yttrium niobate in No. 26
functional: MACE-MPA-0 (machine-learned potential)
ΔE$_f$: -3.11 eV atom⁻¹

Cd2Hg2S2TeSe in Pm, +0.8% uniaxial strain along [001]
functional: PBE
strain energy per atom: 0.213 meV atom⁻¹
axial stress under uniaxial loading (tensile positive): 0.329 GPa

ZnGeNAs in No. 156
functional: PBEsol
ΔE$_f$: 0.20 eV atom⁻¹

NbNi12Ga3 in P4/mmm
functional: PBE
average volume per atom: 11.7 Å^3/atom

vacancy-ordered double perovskite cesium tellurium chloride in No. 225, -1% biaxial strain in the (001) plane
functional: GLLB-SC
remark: doubtful
hole effective mass (harmonic mean over directions): 2.382 mₑ

W4S7Te in P3m1, +1.5% uniaxial strain along [11-20]
functional: PET-OMAD-S+D3(BJ) (machine-learned potential)
average volume per atom: 17.4 Å^3/atom

ZnCdGeSiO$_6$ in No. 146
functional: r2SCAN
CBM effective mass: 0.28 mₑ

RuNi$_7$Si$_4$ in No. 164
functional: r2SCAN+rVV10
remark: doubtful: the average over energy may be far from the value at the Fermi level itself, and can even change the other way
near-Fermi-level density of states (DOS, window half-width ≈ 0.4 eV): 0.528 states/eV per atom

TiGe in P63/mmc
functional: PBE
ΔE$_f$: -0.15 eV atom⁻¹

CoCu in No. 187
functional: r2SCAN
average volume per atom: 11.3 Å^3/atom

MoH in No. 131
functional: optB86b-vdW
remark: doubtful: it includes the strain energy of another functional's geometry
ΔE$_f$: 0.17 eV atom⁻¹

zinc-blende InP in F-43m, -1% uniaxial strain along [111]
functional: RPBE
hole effective mass (harmonic mean over directions): 0.104 mₑ
strain energy per atom: 0.957 meV atom⁻¹
axial stress under uniaxial loading (tensile positive): -0.987 GPa
measured: unstrained InP (zincblende, F-43m): hole mass = 0.6 m_e

CdSe in Fm-3m, started as rocksalt
functional: WC
calculated band-gap energy: 0.00 eV
measured: CdSe (phase not stated): band gap = 1.7 eV (n-type electrode)

strontium hydride chloride in No. 194
functional: RPBE
ΔE$_f$: -1.44 eV atom⁻¹

ordered GeS$_{0.2}$Te$_{0.8}$ in No. 139
functional: PBE
remark: doubtful: the gap is so narrow that the bands may be crossed or inverted
calculated band-gap energy: 0.04 eV

BaTaO$_3$ in No. 221
functional: SevenNet-0 (machine-learned potential)
compression modulus: 169 GPa

Eu$_3$CoO$_4$ in No. 221
functional: MACE-MPA-0 (machine-learned potential)
lowest zone-center optical phonon frequency (negative if imaginary): -125.3 cm-1

CoNi2Al6 in I4/mmm
functional: PW91
average volume per atom: 15.2 Å^3/atom

VRuO$_4$ in No. 65, -1.2% uniaxial strain along [001]
functional: r2SCAN
remark: doubtful: it includes the strain energy of another functional's geometry
strain energy per atom: 0.536 meV atom⁻¹

rutile-type silica
functional: SCAN
calculated smallest direct gap: 6.352 eV
measured: optical gap = 8.75 eV (single crystal, 290 K, optical absorption threshold)

CdMnS$_2$ in No. 8, +1.2% uniaxial strain along [100]
functional: PBE
a: 7.052 angstrom
b-axis length: 4.053 angstrom
unit-cell edge length c: 7.048 angstrom
ρ: 4.059 g/cm3
average nearest-neighbor distance ⟨d$_{NN}$⟩: 2.440 angstrom
shortest bond length from Cd to its first coordination sphere: 2.540 angstrom

fcc cobalt, no spin
functional: PBEsol
remark: doubtful
energy relative to the ferromagnetically initialized state: 126.8 meV per Co atom

CuAu-ordered Ga$_{0.5}$Al$_{0.5}$As
functional: GFN1-xTB (tight binding)
lowest zone-center optical phonon frequency (negative if imaginary): 57.05 cm-1

Cs$_2$LiMnC$_6$N$_6$ in No. 225
functional: PBE
average volume per atom: 19.3 Å^3/atom
measured: volume = 18.96 Å³/atom (diffraction)

CSi$_9$ in No. 160
functional: PET-OMat-S (machine-learned potential)
G$_{VRH}$: 59.06 GPa
Hill Young's modulus E$_H$: 146.3 GPa
C11: 163.3 GPa
C12: 52.22 GPa
C13: 49.55 GPa
C33: 213.8 GPa

MoSSe in No. 187
functional: HSE06@PBE
calculated band-gap energy: 1.18 eV
measured: MoSSe (Janus 1H monolayer, P3m1): optical gap = 1.75 eV (monolayer, 77 K, photoluminescence)

Hf$_2$TiS$_6$ in No. 164, -0.8% biaxial strain in the (0001) plane
functional: optB88-vdW
CBM effective mass: 0.73 mₑ

L12 Fe3Ni in Pm-3m, -3.6% biaxial strain in the (111) plane
functional: PET-OMat-S (machine-learned potential)
average volume per atom: 9.8 Å^3/atom

ZrTi$_2$NiSi$_4$ in No. 6
functional: revPBE
near-Fermi-level density of states (DOS, window half-width ≈ 0.2 eV): 0.624 states/eV per atom

ScLuAl$_2$O$_6$ in No. 164, +1.5% shear strain between [0001] and [1-100]
functional: PET-OMat-S+D3(BJ) (machine-learned potential)
strain energy per atom: 1.057 meV atom⁻¹
τ: 2.067 GPa

Cs2AgAsBr6 in P4/mmm
functional: PET-MAD-S 1.6 (machine-learned potential)
ΔE$_f$: -1.24 eV atom⁻¹

fluorite CdF2 in Fm-3m, -4.5% uniaxial strain along [110], other dimensions held
functional: vdW-DF-C09
remark: doubtful
hole effective mass (harmonic mean over directions): 2.748 mₑ